Relaxed structures from a DFT study of Nb on Ge's site in GeSe2 (I-42d)

They can include metastable forms and reference structures, such as a clean host or a free molecule. Learned potentials proposed many of the starting structures, and made any amorphous part.

A periodic cell (Ge31NbSe64, charge -1), relaxed in r2SCAN+rVV10:
96
Lattice="0 -11.5864 -9.6418 -11.5864 0 -9.6418 11.5864 0 -9.6418" pbc="T T T"
Se -1.427 -10.139 -25.357
Ge 2.869 -8.699 -24.068
Se -4.336 -10.172 -22.92
Se 1.455 -10.194 -22.912
Se -1.485 -7.301 -22.907
Ge -2.921 -5.853 -21.707
Ge 2.905 -5.81 -21.661
Ge 8.656 -11.584 -21.644
Se -7.215 -10.175 -20.453
Se -1.463 -10.161 -20.461
Se -4.361 -7.267 -20.469
Se 1.462 -7.266 -20.471
Se -1.427 -4.447 -20.533
Se 4.249 -10.148 -20.434
Ge 5.732 -11.578 -19.29
Ge 0.003 -5.847 -19.258
Ge 5.81 -5.801 -19.252
Nb 0.103 -0.168 -19.01
Se -1.761 -1.763 -18.6
Se -10.163 -9.775 -18.286
Se 1.434 -10.154 -18.073
Se 7.205 -10.18 -18.064
Se -7.242 -7.257 -18.063
Se -1.453 -7.289 -18.068
Se 4.351 -7.253 -18.078
Se -4.354 -4.391 -18.064
Se -4.362 -10.152 -18.046
Se 1.326 -4.337 -18.011
Ge -0.301 -2.852 -17.068
Ge -5.811 -8.706 -16.851
Ge -0.008 -8.725 -16.853
Ge 5.769 -8.714 -16.874
Ge -5.784 -2.909 -16.889
Ge 5.793 -2.979 -16.806
Se 0.858 -0.864 -16.625
Se -7.302 -10.132 -15.68
Se 4.312 -10.137 -15.668
Se -4.35 -7.268 -15.658
Se 1.422 -7.265 -15.651
Se 7.21 -7.274 -15.669
Se -7.218 -4.343 -15.66
Se -4.338 -1.479 -15.669
Se -1.464 -10.147 -15.641
Se -1.426 -4.332 -15.584
Se -10.171 -7.181 -15.525
Se 4.434 -4.351 -15.525
Ge 2.689 -2.739 -14.771
Ge 8.676 -8.724 -14.503
Ge -8.661 -2.905 -14.45
Ge -2.902 -8.697 -14.434
Ge 2.885 -8.69 -14.444
Ge -2.929 -2.926 -14.434
Ge 8.692 -2.898 -14.443
Se -4.347 -10.153 -13.264
Se -1.454 -7.237 -13.252
Se 1.485 -4.395 -13.336
Se 7.25 -4.382 -13.267
Se 4.293 -1.548 -13.262
Se -7.201 -1.442 -13.286
Se 1.467 -10.166 -13.231
Se -7.251 -7.264 -13.23
Se 4.321 -7.295 -13.2
Se -4.359 -4.359 -13.204
Se -10.102 -4.34 -13.231
Se -1.471 -1.478 -13.246
Ge 2.865 -5.758 -12.09
Ge 2.944 -0.065 -12.103
Ge -8.635 -0.008 -12.06
Ge -2.894 -5.806 -12.024
Ge -2.892 -0.006 -12.045
Se 4.37 -4.365 -10.872
Se -10.052 -1.494 -10.857
Se 1.429 -1.454 -10.885
Se 7.094 -1.429 -10.942
Se -4.351 -7.248 -10.836
Se 1.464 -7.22 -10.81
Se -7.265 -4.374 -10.788
Se -1.452 -4.355 -10.836
Se -4.331 -1.45 -10.825
Se -1.479 -10.262 -10.678
Ge 0.015 -0.027 -9.653
Ge 0.01 -5.781 -9.632
Ge 5.773 -5.808 -9.645
Ge -5.788 -0.045 -9.587
Se -4.33 -4.328 -8.466
Se -1.457 -7.169 -8.38
Se 1.448 -4.331 -8.428
Se -7.217 -1.483 -8.369
Se 4.335 -1.47 -8.422
Se -1.429 -1.442 -8.407
Ge 0.001 -8.574 -7.163
Ge 0.006 -2.9 -7.211
Se -4.299 -1.483 -6.057
Se -1.423 -4.336 -5.984
Se 1.455 -1.47 -5.992
Se -1.485 -1.458 -3.553

A periodic cell (Ge31NbSe64, charge -3), relaxed in r2SCAN+rVV10:
96
Lattice="0 -11.5864 -9.6418 -11.5864 0 -9.6418 11.5864 0 -9.6418" pbc="T T T"
Se -1.385 -10.125 -25.42
Se -4.314 -10.163 -22.965
Se -1.469 -7.298 -22.953
Se 1.493 -10.182 -22.945
Ge -2.898 -5.856 -21.743
Se -1.415 -4.445 -20.576
Se -7.183 -10.176 -20.531
Se -1.445 -10.174 -20.511
Se -4.355 -7.277 -20.519
Se 1.464 -7.266 -20.523
Se 4.263 -10.156 -20.442
Ge 0.01 -5.847 -19.299
Ge 5.808 -5.802 -19.267
Nb 0.027 -0.164 -18.952
Se -1.869 -1.79 -18.503
Se -4.356 -10.167 -18.054
Se 1.432 -10.16 -18.097
Se 7.208 -10.192 -18.07
Se -10.004 -9.898 -18.124
Se -7.229 -7.281 -18.106
Se -1.452 -7.314 -18.141
Se 4.352 -7.25 -18.087
Se -4.34 -4.379 -18.14
Se 1.293 -4.353 -18.024
Ge -0.386 -2.89 -17.08
Ge -5.779 -8.689 -16.866
Ge -0.009 -8.714 -16.886
Ge 5.763 -8.729 -16.89
Ge -5.773 -2.939 -16.913
Ge 5.806 -2.964 -16.826
Se 0.817 -0.936 -16.588
Se -1.455 -10.134 -15.663
Se 4.294 -10.135 -15.683
Se 7.21 -7.286 -15.693
Se -4.298 -7.229 -15.726
Se 1.432 -7.242 -15.721
Se -7.248 -4.387 -15.748
Se -4.336 -1.533 -15.662
Se -7.204 -10.103 -15.618
Se -10.146 -7.146 -15.51
Se -1.429 -4.424 -15.514
Se 4.478 -4.357 -15.536
Ge 2.693 -2.764 -14.796
Ge 8.718 -8.737 -14.569
Ge -8.687 -8.662 -14.453
Ge -2.925 -8.702 -14.463
Ge 2.845 -8.694 -14.464
Ge -8.615 -2.911 -14.488
Ge -2.926 -2.994 -14.437
Se -4.372 -10.173 -13.357
Se -7.148 -1.444 -13.4
Se 1.457 -10.146 -13.253
Se 1.493 -4.413 -13.333
Se 7.272 -4.387 -13.3
Se 4.305 -1.556 -13.284
Se -1.485 -1.497 -13.276
Se -7.226 -7.254 -13.215
Se -1.466 -7.304 -13.221
Se 4.308 -7.299 -13.238
Se -4.376 -4.373 -13.168
Se -10.081 -4.303 -13.237
Ge 2.853 -5.795 -12.089
Ge -8.669 -0.091 -12.067
Ge 2.968 -0.058 -12.132
Ge -2.895 -0.018 -12.082
Ge -2.883 -11.511 -12.003
Ge -8.674 -5.792 -12.041
Ge -2.899 -5.839 -12.03
Se 7.098 -1.42 -11.016
Se -1.44 -4.374 -10.88
Se 4.364 -4.388 -10.889
Se 1.449 -1.454 -10.917
Se -4.347 -7.269 -10.816
Se 1.482 -7.258 -10.786
Se -7.265 -4.363 -10.786
Se -4.321 -1.441 -10.826
Se -10.125 -1.477 -10.734
Se -1.491 -10.221 -10.552
Ge 0.007 -5.8 -9.658
Ge 5.783 -5.824 -9.677
Ge 0.026 -0.034 -9.685
Ge 5.764 -0.017 -9.687
Ge -5.808 -0.02 -9.626
Se -4.327 -4.336 -8.48
Se 1.451 -4.329 -8.479
Se -1.444 -7.147 -8.381
Se -7.215 -1.471 -8.38
Se 4.361 -1.476 -8.439
Se -1.415 -1.447 -8.436
Ge 0.104 -8.579 -7.252
Ge 0.022 -2.909 -7.237
Se -4.282 -1.485 -6.063
Se -1.426 -4.343 -6.034
Se 1.475 -1.486 -6.023
Ge -2.858 -2.888 -4.805
Se -1.457 -1.473 -3.556

A periodic cell (Ge31NbSe64, charge -2, atomic moments summing to 0.7 μB), relaxed in r2SCAN+rVV10:
96
Lattice="0 -11.5864 -9.6418 -11.5864 0 -9.6418 11.5864 0 -9.6418" pbc="T T T"
Se -1.413 -10.126 -25.399
Ge 2.87 -8.682 -24.089
Se -4.329 -10.156 -22.938
Se 1.462 -10.19 -22.935
Se -1.484 -7.298 -22.935
Ge 2.901 -5.802 -21.676
Ge 8.677 -11.533 -21.633
Se -7.207 -10.175 -20.489
Se -1.461 -10.159 -20.482
Se -4.369 -7.266 -20.491
Se 1.454 -7.263 -20.499
Se -1.44 -4.446 -20.549
Se 4.242 -10.147 -20.437
Ge 5.737 -11.583 -19.309
Ge 0 -5.841 -19.28
Ge 5.803 -5.795 -19.264
Nb 0.057 -0.173 -19.004
Se -1.828 -1.775 -18.549
Se -10.064 -9.831 -18.171
Se 1.429 -10.151 -18.083
Se 7.204 -10.184 -18.071
Se -4.366 -10.146 -18.054
Se -7.243 -7.262 -18.077
Se -1.455 -7.295 -18.1
Se 4.346 -7.246 -18.087
Se -4.353 -4.378 -18.097
Se 1.298 -4.337 -18.021
Ge -0.359 -2.862 -17.079
Ge -5.798 -8.685 -16.852
Ge -0.012 -8.714 -16.866
Ge 5.766 -8.713 -16.89
Ge 5.795 -2.97 -16.817
Se 0.835 -0.888 -16.636
Se 4.305 -10.128 -15.679
Se 1.423 -7.254 -15.672
Se 7.201 -7.274 -15.679
Se -4.319 -7.239 -15.689
Se -7.234 -4.349 -15.689
Se -4.348 -1.498 -15.656
Se -7.235 -10.111 -15.629
Se -1.462 -10.135 -15.647
Se -10.181 -7.173 -15.524
Se -1.427 -4.37 -15.543
Se 4.452 -4.348 -15.527
Ge 2.685 -2.742 -14.789
Ge 2.874 -8.684 -14.451
Ge 8.693 -8.729 -14.544
Ge -8.654 -2.9 -14.461
Ge -2.913 -8.691 -14.444
Ge -2.93 -2.954 -14.434
Ge 8.698 -2.875 -14.435
Se -4.356 -10.163 -13.306
Se 1.484 -4.397 -13.343
Se 7.254 -4.381 -13.285
Se -1.485 -1.477 -13.258
Se 4.291 -1.547 -13.271
Se -7.195 -1.421 -13.331
Se 1.464 -10.155 -13.242
Se -7.25 -7.261 -13.227
Se -1.465 -7.252 -13.239
Se 4.312 -7.283 -13.216
Se -4.374 -4.354 -13.18
Se -10.102 -4.325 -13.238
Ge 8.669 -5.856 -12.086
Ge 2.85 -5.763 -12.087
Ge 2.944 -0.058 -12.119
Ge -8.656 -0.029 -12.065
Ge -2.9 -0.004 -12.061
Ge -2.902 -5.81 -12.024
Se 7.086 -1.407 -10.989
Se -1.443 -4.355 -10.864
Se 4.367 -4.368 -10.882
Se 1.431 -1.448 -10.897
Se -4.355 -7.251 -10.83
Se 1.478 -7.23 -10.79
Se -7.279 -4.366 -10.788
Se -10.055 -1.48 -10.843
Se -4.334 -1.438 -10.824
Se -1.482 -10.221 -10.651
Ge 5.771 -5.808 -9.655
Ge 0.013 -0.023 -9.667
Ge 0.002 -5.786 -9.644
Ge -5.803 -0.031 -9.597
Se -4.333 -4.324 -8.479
Se -1.461 -7.133 -8.368
Se 1.439 -4.319 -8.45
Se -7.225 -1.475 -8.372
Se 4.34 -1.467 -8.43
Se -1.431 -1.436 -8.419
Ge 5.803 -2.914 -7.256
Ge 0.043 -8.58 -7.234
Ge 0.003 -2.896 -7.219
Se -4.3 -1.476 -6.063
Se -1.435 -4.323 -5.992
Se 1.452 -1.469 -6
Se -1.482 -1.448 -3.542

A periodic cell (Ge31NbSe64, atomic moments summing to 0.7 μB), relaxed in r2SCAN+rVV10:
96
Lattice="0 -11.5864 -9.6418 -11.5864 0 -9.6418 11.5864 0 -9.6418" pbc="T T T"
Se -1.427 -10.074 -25.316
Se -4.331 -10.133 -22.904
Se 1.461 -10.132 -22.921
Se -1.464 -7.229 -22.898
Ge 2.895 -11.58 -21.707
Se -1.452 -10.153 -20.497
Se -7.217 -10.147 -20.495
Se 4.335 -10.144 -20.487
Se -4.343 -7.225 -20.494
Se 1.455 -7.235 -20.516
Se -1.438 -4.357 -20.49
Ge -5.772 -11.58 -19.285
Ge 0 -11.585 -19.287
Ge 5.779 -11.585 -19.284
Ge 0.004 -5.814 -19.298
Se -4.352 -10.128 -18.067
Se 1.433 -10.134 -18.079
Se 7.235 -10.145 -18.09
Se -7.24 -7.242 -18.096
Se -1.444 -7.247 -18.089
Se 4.361 -7.242 -18.08
Se 1.436 -4.37 -18.087
Se -4.346 -4.338 -18.099
Se -10.136 -10.079 -18.042
Se -1.449 -1.51 -18.045
Ge -5.802 -8.679 -16.878
Ge -0.004 -8.686 -16.872
Ge 5.809 -8.684 -16.882
Ge -5.782 -2.901 -16.878
Ge 5.779 -2.897 -16.882
Ge -0.026 -2.99 -16.839
Se -7.247 -10.11 -15.661
Se -1.455 -10.118 -15.662
Se 4.359 -10.119 -15.681
Se -4.353 -7.228 -15.694
Se 1.45 -7.249 -15.672
Se 7.242 -7.236 -15.674
Se -7.23 -4.351 -15.692
Se 4.345 -4.347 -15.677
Se -4.34 -1.472 -15.656
Se 1.425 -1.512 -15.672
Se -10.142 -7.169 -15.581
Se -1.448 -4.415 -15.586
Ge -8.683 -8.66 -14.455
Ge -2.928 -8.68 -14.48
Ge 2.915 -8.679 -14.476
Ge 8.686 -8.675 -14.463
Ge -8.658 -2.901 -14.48
Ge -2.902 -2.924 -14.455
Ge 2.9 -2.912 -14.462
Ge 8.673 -2.9 -14.476
Se 1.514 -10.153 -13.269
Se -4.414 -10.133 -13.345
Se -1.477 -7.246 -13.272
Se 4.35 -7.236 -13.261
Se 1.459 -4.355 -13.256
Se -10.107 -4.335 -13.271
Se 7.238 -4.346 -13.262
Se -7.172 -1.447 -13.346
Se -1.46 -1.45 -13.283
Se 4.332 -1.448 -13.268
Se -7.229 -7.233 -13.247
Se -4.357 -4.348 -13.244
Ge -2.983 -11.558 -12.101
Ge -8.679 -5.785 -12.057
Ge -2.905 -5.796 -12.057
Ge 2.9 -5.801 -12.055
Ge 8.686 -5.782 -12.055
Ge -8.6 -0.022 -12.1
Ge -2.894 -0.006 -12.065
Se -1.5 -10.131 -10.904
Se 1.436 -7.227 -10.852
Se 4.344 -4.36 -10.851
Se -1.455 -4.348 -10.867
Se -10.088 -1.444 -10.904
Se 1.45 -1.431 -10.855
Se 7.221 -1.432 -10.854
Se -4.341 -7.234 -10.842
Se -7.243 -4.349 -10.839
Se -4.337 -1.441 -10.85
Ge -0.002 -5.772 -9.653
Nb -0.003 -11.583 -9.649
Ge -5.792 -5.794 -9.646
Ge 5.795 -5.792 -9.646
Se -1.436 -7.212 -8.438
Se -4.364 -4.34 -8.442
Se 1.442 -4.334 -8.446
Se -7.231 -1.431 -8.448
Se -1.433 -1.447 -8.433
Se 4.356 -1.449 -8.425
Ge 0.028 -8.597 -7.195
Ge 0.006 -2.894 -7.227
Se -1.45 -4.331 -6.03
Se -4.36 -1.461 -6.037
Se 1.452 -1.46 -6.011
Se -1.51 -1.428 -3.628

A periodic cell (Ge31NbSe64, charge -4, atomic moments summing to 0.7 μB), relaxed in r2SCAN+rVV10:
96
Lattice="0 -11.5864 -9.6418 -11.5864 0 -9.6418 11.5864 0 -9.6418" pbc="T T T"
Se -1.389 -10.095 -25.375
Ge -2.822 -8.709 -24.116
Ge 2.941 -8.745 -24.098
Se -4.226 -10.225 -22.955
Se 1.49 -10.072 -22.77
Se -1.45 -7.283 -22.832
Ge 2.928 -11.539 -21.607
Se -1.396 -10.244 -20.573
Se -7.07 -10.11 -20.576
Se -4.348 -7.258 -20.453
Se 1.435 -7.209 -20.512
Se -1.476 -4.353 -20.516
Se 4.299 -10.087 -20.329
Ge -5.655 -11.53 -19.307
Ge 0.05 -5.703 -19.263
Ge 5.775 -11.572 -19.225
Ge 5.79 -5.754 -19.161
Se -10.192 -10.101 -18.261
Se -1.39 -7.291 -18.201
Se -4.42 -4.294 -18.236
Se -7.242 -7.267 -18.062
Se -4.302 -10.08 -18.039
Se 1.436 -10.132 -18.041
Se 1.39 -4.314 -17.977
Se -1.405 -1.564 -18.009
Se 7.158 -10.174 -17.9
Se 4.32 -7.172 -17.942
Ge -11.469 -8.658 -16.918
Ge 0.002 -8.659 -16.855
Ge 5.74 -8.669 -16.77
Ge -5.764 -8.661 -16.736
Ge -0.016 -2.915 -16.425
Se 1.863 -1.103 -15.851
Se -7.379 -10.232 -15.785
Se -4.162 -7.032 -15.82
Se -1.878 -4.741 -15.793
Se -7.268 -4.36 -15.693
Se 4.286 -10.084 -15.558
Se -1.467 -10.023 -15.609
Se 7.23 -7.262 -15.584
Se 1.419 -7.225 -15.609
Se 4.383 -4.172 -15.633
Se -4.359 -1.585 -15.62
Se -10.12 -7.254 -15.548
Ge -2.919 -8.514 -14.458
Ge -2.963 -3.173 -14.497
Ge 2.986 -2.605 -14.51
Ge -8.644 -2.884 -14.436
Ge 2.834 -8.661 -14.343
Ge 8.833 -2.68 -14.026
Se -1.419 -1.618 -13.458
Se -4.354 -10.04 -13.385
Se 7.238 -4.497 -13.397
Se 1.458 -4.136 -13.412
Se -7.167 -1.389 -13.361
Se -7.173 -7.296 -13.251
Se 4.275 -7.099 -13.287
Se -10.053 -4.361 -13.234
Se 1.462 -10.158 -13.105
Se -1.466 -7.253 -13.08
Se -4.413 -4.326 -13.004
Se 4.433 -1.407 -13.047
Ge -2.779 -0.143 -12.171
Ge 8.635 -5.799 -12.068
Ge 2.813 -5.618 -12.137
Ge -8.628 -5.844 -12.047
Ge -8.576 -0.04 -11.98
Ge -2.923 -5.799 -11.914
Ge -2.846 -11.119 -11.802
Se 1.406 -7.087 -10.899
Se 4.32 -4.311 -10.87
Se -4.254 -1.452 -10.874
Se 7.274 -1.234 -10.9
Se -7.27 -4.378 -10.769
Se -1.48 -4.3 -10.772
Se 1.489 -1.423 -10.776
Se -4.349 -7.233 -10.668
Se -9.778 -1.483 -10.632
Se -1.789 -9.721 -10.248
Nb 11.359 -0.062 -9.832
Ge 5.718 -5.829 -9.682
Ge 0.025 -5.677 -9.576
Ge 0.003 -0.025 -9.584
Se -7.105 -1.451 -8.564
Se 1.467 -4.203 -8.423
Se 4.323 -1.445 -8.407
Se -4.323 -4.356 -8.328
Se -1.438 -1.394 -8.313
Se -1.356 -7.04 -8.242
Ge 5.773 -2.926 -7.255
Ge -5.686 -2.775 -7.165
Ge -0.041 -2.915 -7.099
Se -1.532 -4.255 -5.942
Se 1.422 -1.454 -5.915
Se -4.303 -1.425 -5.897
Se -0.888 -0.771 -2.588

A periodic cell (Ge15NbSe32, charge -1), relaxed in r2SCAN+rVV10 with forces of up to 0.22 eV/Å left:
48
Lattice="-11.5864 0 0 0 -11.5864 0 -5.7932 -5.7932 9.6418" pbc="T T T"
Ge -5.797 -11.57 0.03
Ge -5.807 -5.796 0.008
Se -10.107 -10.149 1.166
Se -7.241 -7.258 1.208
Se -1.452 -7.174 1.241
Se -10.146 -4.356 1.191
Se -4.377 -4.336 1.209
Se -7.251 -1.426 1.238
Se -4.345 -10.16 1.264
Se -1.505 -1.516 1.25
Ge -5.8 -8.698 2.432
Ge -11.517 -8.614 2.422
Ge -11.65 -2.991 2.423
Ge -5.817 -2.891 2.431
Se -10.184 -13.083 3.576
Se -4.354 -13.068 3.649
Se -13.021 -10.112 3.568
Se -4.355 -7.27 3.642
Se -7.262 -4.331 3.637
Se -7.25 -10.117 3.653
Se -10.1 -7.151 3.715
Se -13.072 -4.428 3.68
Ge -8.733 -14.471 4.819
Ge -14.452 -8.721 4.802
Ge -8.69 -8.646 4.843
Ge -14.486 -2.937 4.841
Se -12.939 -7.272 5.865
Se -13.044 -13.03 6.005
Se -7.277 -13.02 5.997
Se -4.338 -10.158 6.013
Se -10.135 -10.119 6.031
Se -10.221 -4.292 5.985
Se -7.285 -7.209 6.079
Se -4.285 -4.369 6.092
Ge -14.501 -11.613 7.218
Ge -8.698 -11.574 7.229
Ge -14.359 -5.877 7.217
Ge -8.782 -5.738 7.217
Se -15.951 -7.271 8.337
Se -7.345 -15.871 8.437
Se -15.963 -13.05 8.414
Se -10.139 -13.016 8.447
Se -13.063 -10.169 8.44
Se -7.229 -10.144 8.415
Se -10.197 -7.224 8.425
Se -13.004 -15.925 8.461
Ge -5.798 -11.592 9.637
Nb -5.829 -5.81 9.619

A periodic cell (Ge15NbSe32, charge -2, atomic moments summing to 0.7 μB), relaxed in r2SCAN+rVV10:
48
Lattice="-11.5864 0 0 0 -11.5864 0 -5.7932 -5.7932 9.6418" pbc="T T T"
Ge -5.809 -5.901 0.016
Se -10.228 -10.15 0.93
Se -10.174 -4.368 1.055
Se -4.332 -4.4 1.142
Se -1.507 -1.567 1.104
Se -1.438 -7.17 1.238
Se -7.153 -1.488 1.198
Se -4.395 -10.189 1.27
Se -7.27 -7.29 1.254
Ge -11.488 -8.683 2.307
Ge -11.631 -2.977 2.31
Ge -5.728 -2.956 2.395
Ge -5.921 -8.824 2.502
Se -10.133 -13.098 3.417
Se -13.009 -10.14 3.464
Se -7.245 -4.366 3.537
Se -10.129 -7.34 3.629
Se -4.377 -7.343 3.573
Se -12.979 -4.406 3.649
Se -4.309 -13.137 3.669
Se -7.359 -10.141 3.731
Ge -14.417 -8.73 4.729
Ge -8.729 -2.919 4.713
Ge -14.427 -2.982 4.876
Ge -8.671 -8.585 5.234
Se -10.265 -10.424 5.836
Se -12.921 -7.272 5.846
Se -10.125 -4.45 5.821
Se -4.276 -10.194 5.918
Se -7.313 -13.138 6.001
Se -12.993 -13.041 6.005
Se -4.274 -4.456 6.077
Se -6.631 -6.656 6.856
Ge -8.822 -11.681 7.154
Ge -14.467 -11.615 7.193
Ge -14.335 -5.93 7.214
Ge -8.608 -5.497 7.35
Se -15.971 -13.06 8.33
Se -7.296 -10.213 8.273
Se -10.073 -7.166 8.281
Se -12.936 -15.985 8.379
Se -10.128 -13.141 8.513
Se -13.045 -10.218 8.477
Se -15.567 -7.399 8.539
Se -7.579 -15.624 8.859
Nb -5.941 -5.911 9.275
Ge -5.846 -11.612 9.536
Ge -11.52 -5.841 9.609

A periodic cell (Ge31NbSe64, charge -2, atomic moments summing to 0.7 μB), relaxed in r2SCAN+rVV10:
96
Lattice="0 -11.5864 -9.6418 -11.5864 0 -9.6418 11.5864 0 -9.6418" pbc="T T T"
Se -1.453 -10.122 -25.423
Se -4.315 -10.179 -22.945
Se 1.456 -10.147 -22.941
Se -1.48 -7.309 -22.892
Se -7.116 -10.135 -20.551
Se -1.493 -4.386 -20.58
Se -1.422 -10.165 -20.509
Se 4.3 -10.159 -20.481
Se 1.432 -7.227 -20.532
Se -4.334 -7.282 -20.438
Ge -5.792 -5.819 -19.293
Ge -0.039 -5.793 -19.342
Ge 5.785 -5.786 -19.276
Se -10.219 -10.103 -18.291
Se -4.33 -10.154 -18.052
Se 1.447 -10.133 -18.093
Se -1.433 -7.266 -18.105
Se -7.251 -7.244 -18.083
Se 4.321 -7.237 -18.092
Se 1.418 -4.392 -18.106
Se -4.346 -4.332 -18.137
Se -1.466 -1.54 -18.131
Se 7.15 -10.181 -18.029
Ge -5.801 -8.7 -16.9
Ge 0.016 -8.693 -16.873
Ge 5.73 -8.701 -16.864
Ge -0.019 -2.936 -16.893
Se 4.292 -4.326 -15.754
Se -7.25 -10.137 -15.695
Se -1.464 -10.105 -15.682
Se 7.212 -7.285 -15.68
Se -4.353 -7.223 -15.745
Se -7.241 -4.341 -15.702
Se -4.314 -1.489 -15.704
Se 1.446 -1.472 -15.722
Se 4.296 -10.134 -15.644
Se 1.445 -7.265 -15.632
Se -10.159 -7.243 -15.641
Se -1.411 -4.391 -15.621
Ge -8.691 -8.686 -14.497
Ge -2.935 -8.66 -14.5
Ge 8.707 -8.725 -14.515
Ge -2.882 -2.931 -14.483
Ge 2.905 -2.884 -14.5
Ge 2.879 -8.707 -14.391
Ge 8.804 -2.723 -14.101
Se -4.348 -10.172 -13.399
Se 7.216 -4.531 -13.437
Se -7.156 -1.414 -13.403
Se -1.481 -7.243 -13.277
Se 4.326 -7.195 -13.272
Se -10.1 -4.359 -13.315
Se 1.47 -4.311 -13.259
Se -1.452 -1.459 -13.295
Se 4.332 -1.436 -13.274
Se 1.479 -10.176 -13.151
Se -7.248 -7.275 -13.249
Se -4.329 -4.344 -13.247
Ge -8.684 -5.795 -12.079
Ge 8.606 -5.84 -12.121
Ge -2.876 -0.013 -12.07
Ge 2.874 -0.006 -12.073
Ge -2.9 -5.806 -12.036
Ge 2.889 -5.768 -12.044
Ge -8.561 -0.056 -12.04
Ge -2.85 -11.234 -11.853
Se 7.265 -1.319 -10.936
Se -4.36 -7.237 -10.838
Se 1.426 -7.198 -10.844
Se -7.265 -4.356 -10.84
Se 4.339 -4.358 -10.82
Se -1.463 -4.349 -10.845
Se -4.3 -1.445 -10.838
Se 1.446 -1.44 -10.839
Se -9.796 -1.536 -10.725
Se -1.782 -9.772 -10.367
Ge 5.758 -0.028 -9.663
Ge 0.02 -5.734 -9.608
Ge -5.757 -0.006 -9.638
Ge -0.009 -0.02 -9.616
Se 1.451 -4.244 -8.466
Se -7.209 -1.484 -8.505
Se -4.356 -4.385 -8.407
Se 4.333 -1.472 -8.437
Se -1.444 -1.425 -8.378
Se -1.413 -7.08 -8.308
Ge 0.048 -8.679 -7.31
Ge 5.803 -2.915 -7.261
Ge -5.751 -2.864 -7.209
Ge -0.055 -2.94 -7.156
Se -1.544 -4.284 -6
Se 1.421 -1.464 -6.005
Se -4.386 -1.497 -5.944
Ge 2.922 -2.876 -4.842
Se -0.877 -0.82 -2.702
Nb -0.15 -0.063 -0.316

A periodic cell (Ge15NbSe32, charge +1), relaxed in HSE06 with forces of up to 0.20 eV/Å left:
48
Lattice="-11.5864 0 0 0 -11.5864 0 -5.7932 -5.7932 9.6418" pbc="T T T"
Ge -5.791 -11.581 0.018
Nb -11.583 -0.023 0.006
Se -10.151 -10.072 1.204
Se -4.365 -10.145 1.222
Se -1.43 -7.251 1.179
Se -7.214 -7.248 1.2
Se -10.174 -4.359 1.186
Se -4.381 -4.337 1.204
Se -1.461 -1.526 1.211
Se -7.225 -1.441 1.203
Ge -5.785 -8.677 2.413
Ge -5.8 -2.89 2.409
Ge -11.606 -8.619 2.465
Ge -11.584 -2.983 2.46
Se -10.166 -13.074 3.602
Se -4.352 -13.053 3.622
Se -12.999 -10.114 3.625
Se -7.229 -10.097 3.628
Se -4.322 -7.263 3.612
Se -10.138 -7.226 3.647
Se -13.08 -4.376 3.619
Se -7.247 -4.316 3.609
Ge -8.681 -14.467 4.811
Ge -14.476 -8.698 4.818
Ge -8.685 -8.684 4.825
Ge -2.905 -2.896 4.808
Se -13.063 -13.056 6.027
Se -7.273 -13.027 6.023
Se -10.114 -10.127 6.024
Se -4.317 -10.143 6.016
Se -13.019 -7.26 6.012
Se -7.279 -7.208 6.025
Se -4.313 -4.373 6.008
Se -10.148 -4.3 6.005
Ge -14.478 -11.592 7.224
Ge -8.696 -11.576 7.232
Ge -14.399 -5.763 7.171
Ge -8.761 -5.791 7.182
Se -7.278 -15.939 8.427
Se -15.934 -13.026 8.412
Se -10.131 -13.003 8.438
Se -13.038 -10.168 8.432
Se -7.23 -10.155 8.422
Se -15.836 -7.23 8.44
Se -13.028 -15.941 8.455
Se -10.128 -7.212 8.452
Ge -11.588 -11.584 9.639
Ge -5.795 -11.599 9.608

A periodic cell (Ge15NbSe32, net moment 1 μB), relaxed in HSE06:
48
Lattice="-11.5864 0 0 0 -11.5864 0 -5.7932 -5.7932 9.6418" pbc="T T T"
Ge -5.8 -11.573 0.028
Ge -5.799 -5.789 0.002
Se -10.148 -10.096 1.244
Se -4.358 -10.149 1.239
Se -7.216 -7.254 1.199
Se -1.432 -7.226 1.178
Se -10.165 -4.359 1.169
Se -4.377 -4.331 1.2
Se -1.468 -1.507 1.231
Se -7.237 -1.436 1.22
Ge -5.782 -8.678 2.423
Ge -11.566 -8.609 2.42
Ge -11.624 -2.977 2.405
Ge -5.808 -2.891 2.414
Se -10.172 -13.092 3.556
Se -4.358 -13.064 3.632
Se -13.001 -10.069 3.599
Se -4.332 -7.249 3.62
Se -13.056 -4.378 3.649
Se -7.249 -4.317 3.624
Se -7.22 -10.083 3.659
Se -10.133 -7.196 3.65
Ge -14.463 -8.678 4.818
Ge -8.703 -8.659 4.824
Ge -8.72 -2.888 4.801
Ge -2.897 -2.908 4.816
Se -13.044 -13.043 6.005
Se -7.291 -13.016 5.983
Se -4.307 -10.153 5.989
Se -10.138 -10.121 6.006
Se -12.983 -7.247 5.974
Se -7.305 -7.204 6.044
Se -4.285 -4.372 6.038
Se -10.186 -4.314 5.973
Ge -14.477 -11.6 7.204
Ge -8.707 -11.569 7.203
Ge -14.397 -5.811 7.2
Ge -8.768 -5.748 7.201
Se -13.021 -15.942 8.447
Se -7.287 -15.917 8.383
Se -15.944 -13.018 8.397
Se -10.131 -12.992 8.437
Se -13.05 -10.174 8.433
Se -7.234 -10.153 8.391
Se -15.883 -7.225 8.37
Se -10.153 -7.193 8.448
Ge -5.8 -11.587 9.601
Nb -5.806 -5.796 9.634
